Task: estimate the GGA-PBEsol result for 211 MAX phase Nb$_{2}$AlC (+2% biaxial strain in the (11-20) plane).
Answer: DOS within ~0.2 eV of E$_{F}$ 0.413 states/eV per atom, strain energy per atom 12.50 meV atom⁻¹ and average in-plane stress (tensile positive) 6.920 GPa

Task: estimate the LDA result for trigonal W$_{4}$S$_{3}$Se$_{5}$ (P3m1) (+2.25% uniaxial strain along [0001]).
Answer: average electron effective mass 0.36 m0

Q: What does LDA give for Cd2SeTe (R3m)?
A: The atomic volume is 30.5 Å3/atom.

In the lab, La2PdO4 (I4/mmm) at ambient pressure shows a = 4.055, c = 12.62 Å (diffraction) and a density of 7.177 g/cm³ (powder, X-ray).
Q: What does r²SCAN give for Nd2CuO4-type La$_{2}$PdO$_{4}$ (at 8 GPa)?
A: The lattice parameter a is 4.015 Å, the lattice parameter c is 12.22 Å, the crystallographic density D$_{x}$ is 7.560 g/cm3, the mean distance to the closest neighbouring atom is 2.205 Å, the minimum first-shell distance around La is 2.353 Å and the first-shell La bond distance (max.) is 2.353 Å.

In experiments on unstrained Ge2SSe (alloy, Pnma), the smallest direct gap is 1.38 eV (polarised absorption and photoreflectance).
Q: What does GW (G0W0 from PBE) give for monoclinic Ge$_{2}$SSe (P2$_{1}$/m) (+1.5% uniaxial strain along [010])?
A: The calculated E$_{g}$^dir is 1.369 eV.

Task: estimate the GGA-PBE result for CaMn4Al8 (I4/mmm).
Answer: heat of formation -0.27 eV atom⁻¹

Q: What does GGA-PBEsol give for trigonal ScCu$_{2}$GaO$_{4}$ (P$\bar{3}$m1) (-0.8% uniaxial strain along [0001]) (remark: without LO-TO splitting)?
A: The ω$_{max}$(Γ) is 758 cm⁻¹.

Task: estimate the r2SCAN+D3(BJ) result for Pt4Se7Te (Cm) (-1.6% biaxial strain in the (001) plane).
Answer: DOS within ~0.4 eV of E$_{F}$ 0.257 states/eV per atom, strain energy per atom 3.690 meV atom⁻¹ and average in-plane stress (tensile positive) -1.677 GPa

Task: estimate the MACE-MPA-0 (machine-learned potential) result for RuNbO4 (Cmmm).
Answer: Hill-averaged shear modulus G$_{H}$ 58.81 GPa and VRH Young's modulus 160.9 GPa

Task: estimate the PET-OMat-S (machine-learned potential) result for tetragonal SrAl$_{2}$Ag (P4/mmm) (remark: without LO-TO splitting).
Answer: ω$_{max}$(Γ) 250 cm⁻¹

Task: estimate the LDA result for trigonal Re$_{4}$Se$_{5}$Te$_{3}$ (P3m1) (on the lattice of W4Se5Te3).
Answer: DOS within ~0.4 eV of E$_{F}$ 0.826 states/eV per atom and electron spin polarization in an energy window around E$_{F}$ 1.07 %

Task: estimate the rev-vdW-DF2 result for rhombohedral B$_{6}$N$_{5}$As (R32).
Answer: atomic volume 10.2 Å3/atom

In experiments on ZrCoH3 (Cmcm), a = 3.527, b = 10.463, c = 4.343 Å (powder, 298 K, diffraction, on the paper's own axes). In experiments on unstrained ZrCoH3 (Cmcm), the density is 6.5 g/cm³.
Q: What does GGA-PBE give for orthorhombic ZrCoH$_{3}$ (Cmcm) (-1.5% biaxial strain in the (001) plane)?
A: The lattice parameter a is 3.483 Å, the b-axis length is 10.22 Å, the lattice parameter c is 4.376 Å, the crystallographic density D$_{x}$ is 6.532 g/cm3, the mean distance to the closest neighbouring atom is 1.742 Å and the minimum first-shell distance around Zr is 2.116 Å.

In experiments on CdSnO3 (perovskite), the band gap is 3.0 eV.
Q: What does HSE06@PBE give for CdSnO3 (R32)?
A: The calculated band gap is 2.03 eV.

Q: What does GGA-PBEsol give for cubic intermetallic Ni2ReSn (Fm-3m)?
A: The lowest zone-center optical phonon frequency (negative if imaginary) is 128.0 cm⁻¹.

Task: estimate the PBE+D3(BJ) result for monoclinic CuTe$_{2}$I (P2$_{1}$/c).
Answer: average electron effective mass 0.50 m0